First-principles data

compound & symmetry & system & theory & remark & result & experiment \\
\hline
tetragonal LiSbZr$_2$O$_6$ & No. 123 & - & PBE & - & lattice parameter a 4.104 Å; c 8.310 Å; theoretical density 4.831 g cm⁻³; mean NN distance 2.221 Å & - \\
CaSO4 & F-43m & - & PET-OMat-S (machine-learned potential) & - & volume 25.8 Å³ per atom & CaSO4 (Cmcm): volume = 12.72 Å³/atom (diffraction) \\
hcp Ru & No. 194 & - & PBEsol & - & bulk elastic modulus 346 GPa & bulk modulus = 320.8 GPa (298 K, isothermal) \\
tetragonal Ca$_2$AuGaO$_4$ & No. 123 & - & MACE-MPA-0 (machine-learned potential) & - & volume 13.5 Å³ per atom & - \\
Cu3TaTe4 & P-43m & - & PBEsol & - & formation energy from the elements -0.22 eV atom⁻¹ & - \\
Au2 Ba1 Mn1 & P4/mmm & under biaxial strain of +1% in the (110) plane, other dimensions fixed & PBEsol & - & density of states N(E) averaged over approximately E$_F$ ± 0.2 eV 0.679 states/eV per atom; Fermi velocity averaged over the Fermi surface 4.729 10⁵ m/s; spin polarization around the Fermi energy -42.22 %; largest local spin magnetic moment μ$_{spin}$ 3.892 μ_B; strain energy E$_s$ 2.298 meV/atom; average in-plane stress (σ$_{xx}$ + σ$_{yy}$)/2 (tensile > 0) 1.700 GPa & - \\
tetragonal Ga$_7$As$_6$Sb & No. 119 & (001)-plane biaxial strain: -1.6% & LDA & doubtful: the gap is so narrow that the bands may be crossed or inverted & calculated minimum direct band gap 0.072 eV & - \\
IrPtNi2Si4 & Pm & - & PBEsol & - & formation energy from the elements -0.67 eV atom⁻¹ & - \\